tetragonal Cd1 F2 in P42/mnm / r2SCAN0 (remark: without LO-TO splitting) / highest phonon wavenumber at q = 0 (without LO–TO splitting) 477 cm-1; vs experiment: Cd1 F2 (Fm-3m): highest zone-centre phonon 315 cm⁻¹ (300 K, Raman scattering)
tetragonal Ba1 Ca1 Te4(212) in P4/nbm / r2SCAN meta-GGA / γ_surf 0.41 J m⁻²